Calculated properties

formula & space group & theory & atomic volume [Å³ per atom] & lab value \\
\hline
FeMgP & Pnma, no. 62 & r²SCAN & 14.3 & - \\
BiAgBa$_{2}$O$_{6}$ & Fm-3m, no. 225 & r²SCAN & 15.0 & - \\
TmCeLi$_{2}$Se$_{4}$ & P2/m, no. 10 & r²SCAN & 23.9 & - \\
AgPdLaCa & F-43m, no. 216 & r²SCAN & 24.7 & - \\
InCe$_{2}$Ge$_{2}$ & P4/mbm, no. 127 & r²SCAN & 25.1 & volume 25.06 Å³/atom (diffraction) \\
RhCoTe$_{4}$ & P2/m, no. 10 & r2SCAN+rVV10 & 23.3 & - \\
Sn$_{3}$Pu & Pm-3m, no. 221 & r²SCAN & 25.5 & volume 24.81 Å³/atom (diffraction) \\
Hf4VIr3 & I4/mmm & r²SCAN & 17.3 & - \\